First-principles data

hexagonal CaAl9TiO15(BO3) [P6_3/m] was studied in DFT-r2SCAN, where its energy of formation equals -3.27 eV/atom.
Within DFT-r2SCAN, C14 ZrAl2 is found to have an energy of formation of -0.61 eV/atom. Experiment gives ZrAl2 (P63/mmc) a formation enthalpy of -147 kJ/mol (298.15 K, value recommended from a review of earlier thermodynamic measurements).